MACE-MPA-0 (machine-learned potential) run on CaBrCl (P2/m), -1.2% biaxial strain in the (001) plane finished: atomic volume = 31.4 A^3/atom
SevenNet-0 (machine-learned potential) run on cubic LaNbO₆RbTi (F4̄3m) finished: formation enthalpy = -2.80 eV atom⁻¹
DFT (r2SCAN) run on rutile MoO₂ finished: D(EF) = 0.181 states/eV per atom, DOS spin polarization near EF = 100 %, maximum site-projected spin moment = 1.160 μ_B
RPBE run on GeSe, sheet, on the lattice of SnSe finished: lowest zone-center optical phonon frequency (negative if imaginary) = 67.38 1/cm
mBJ run on Zn4GeSi3N8 (P-4) finished: hole eff. mass (directional harmonic avg.) = 1.635 m0
DFT (PBE) run on B2 AuZn (Pm3̄m), +2% biaxial strain in the (001) plane, other dimensions held finished: average distance from each atom to its closest neighbor = 2.799 Å, shortest bond length from Zn to its first coordination sphere = 2.799 Å, longest Zn–neighbour distance in the first coordination sphere = 2.799 Å
DFT (PBE) run on monoclinic C₂Rh₆S₂Sc (Pm) finished: density of states within about 0.4 eV of the Fermi energy = 0.618 states/eV per atom
DFT (LDA) run on trigonal ordered In₀.₁₂₅Ga₀.₈₇₅Te (P3m1) (remark: doubtful: the gap is so narrow that the bands may be inverted) finished: hole eff. mass (directional harmonic avg.) = 0.073 m0
DFT (PBEsol) run on monoclinic N₄Si₂Zr (P2₁/m) finished: calculated minimum vertical band gap = 1.877 eV
MACE-MPA-0 (machine-learned potential) run on C15 LaNi₂, +0.5% biaxial strain in the (111) plane finished: lowest zone-center optical phonon frequency (negative if imaginary) = 89.12 1/cm
SevenNet-0 (machine-learned potential) run on cubic InKPd (F4̄3m) finished: formation enthalpy = -0.09 eV atom⁻¹
rev-vdW-DF2 run on trigonal Mo₂SeTe₇W₂ (P3m1), -1% biaxial strain in the (0001) plane finished: strain-induced change in total energy = 2.695 meV atom⁻¹, mean in-plane normal stress in the tension-positive convention = -1.630 GPa
DFT (r2SCAN) run on orthorhombic O₃PbZr (Amm2), +0.8% biaxial strain in the (010) plane finished: a-axis length = 4.171 Å, b lattice parameter = 5.860 Å, c lattice constant = 6.071 Å, mass per unit volume = 7.755 g/cm³, average distance from each atom to its closest neighbor = 2.105 Å, shortest bond length from Zr to its first coordination sphere = 2.020 Å; vs observed: O3PbZr (Amm2): a = 4.134, b = 5.89, c = 5.897 Å (diffraction, on the paper's own axes); unstrained O3PbZr (Pbam): density 8.3 g/cm³
DFT (PBEsol) run on Sn5S2Se2Te (Imm2), +1.5% biaxial strain in the (010) plane, other dimensions held finished: calculated VBM–CBM gap = 0.00 eV
TPSS run on trigonal Co₂Si₆Zr (P3̄m1), +1% biaxial strain in the (11-20) plane finished: calculated VBM–CBM gap = 0.00 eV
revPBE run on hexagonal MnTe (P6₃/mmc) (remark: doubtful: it relaxed to a cell whose proportions differ from the given one's by over 8%) finished: magnetic moment = 2.12 μ_B/atom
AM05 run on cubic LaO₃V (Pm3̄m) (remark: doubtful) finished: magnetic moment = 0.11 μ_B/atom
DFT (PBE) run on orthorhombic AlN₃ScY (Imm2), at 8 GPa (remark: doubtful) finished: conduction-band effective mass = 0.28 m0
PBE+D3(BJ) run on high quartz (O₂Si) finished: atomic volume = 13.8 A^3/atom; vs observed: volume 13.23 Å³/atom (diffraction)
DFT (PBE) run on trigonal AlGaInP₃ (P3m1), on the lattice of InGaAlAs3 finished: calculated VBM–CBM gap = 0.38 eV
DFT (LDA) run on hexagonal Ti (P6/mmm) finished: density of states within about 0.2 eV of the Fermi energy = 0.982 states/eV per atom, average Fermi velocity = 2.425 10⁵ m/s, polarization-averaged intraband plasma energy = 3.639 eV, in-plane Drude plasma frequency = 3.634 eV, bare c-axis plasma frequency ωp,c = 3.648 eV, product of resistivity and electron mean free path, averaged over directions = 11.80 10⁻¹⁶ Ω m²; vs observed: Ti (P63/mmc): plasma energy 2.52 eV (Drude fit by eye to infrared optical constants)
DFT (PBEsol) run on orthorhombic IrPtSi₂ (Pmn2₁), +1% uniaxial strain along [100] finished: density of states within about 0.2 eV of the Fermi energy = 0.131 states/eV per atom
DFT (r2SCAN) run on FePd3 (Pm-3m), on the lattice of FeNi3 finished: magnetic moment = 1.05 μ_B/atom; vs observed: unstrained FePd3 (phase not stated): saturation moment per atom 1.09 μB (atomically ordered, extrapolated to 0 K and infinite field, magnetic induction)
CHGNet 0.3.0 (machine-learned potential) run on B1 SrTe, -1.2% biaxial strain in the (111) plane finished: strain-induced change in total energy = 0.631 meV atom⁻¹, mean in-plane normal stress in the tension-positive convention = -0.226 GPa